Calculated properties

* Ruddlesden-Popper Sr₂TiO₄: GGA-PBEsol (remark: without LO-TO splitting) highest optical phonon frequency at Γ 557 cm⁻¹ [expt.: highest zone-centre phonon 578 cm⁻¹ (powder, Raman)]
* In₃BAsSb₃ in No. 160: GGA-PBEsol (remark: without LO-TO splitting) highest optical phonon frequency at Γ 529 cm⁻¹
* TiNb₂N in No. 129: r2SCAN meta-GGA (remark: without LO-TO splitting) highest optical phonon frequency at Γ 616 cm⁻¹
* Cd4SSeTe2 in P-42m, +4.5% shear strain between [001] and [100]: r2SCAN meta-GGA (remark: without LO-TO splitting) highest optical phonon frequency at Γ 239 cm⁻¹